Formula, Space group, Case, Functional, Atomic volume [Å3/atom], experiment
YTiAu6, Pmm2, -, DFT-PBEsol, 17.8, -
K2MnGeF6, R-3, +2% biaxial strain in the (0001) plane, hybrid DFT (HSE06), 16.2, -
ZnSc2SnN4, Pm, -, PET-OMAD-S (machine-learned potential), 13.8, -
Bi2SbTe3, P-3m1, -, rev-vdW-DF2, 34.1, -
Mg2VO3, Immm, "ε_[010] = -2%, uniaxial", DFT (r2SCAN), 9.4, -
Pt4Pd4Ga, I4/mmm, -, MACE-MPA-0 (machine-learned potential), 15.3, -
MgCrMn2B4, Pmmm, -, SevenNet-l3i5 (machine-learned potential), 8.9, -
Fe3In2Si4, Cmcm, -, DFT-PBEsol, 13.6, -
B1 ZrN, -, -, MS-B86bl, 12.1, volume = 11.99 Å³/atom (diffraction)
Au3Ag4, Immm, "ε_[100] = +2.25%, uniaxial", SevenNet-l3i5 (machine-learned potential), 18.2, -
Ag9Cu3Sn4, Pm, -, DFT-PBEsol, 17.1, -
Mn4CoAl5, P4/mmm, (001) plane strained biaxially by +0.5%, DFT-PBEsol, 12.5, -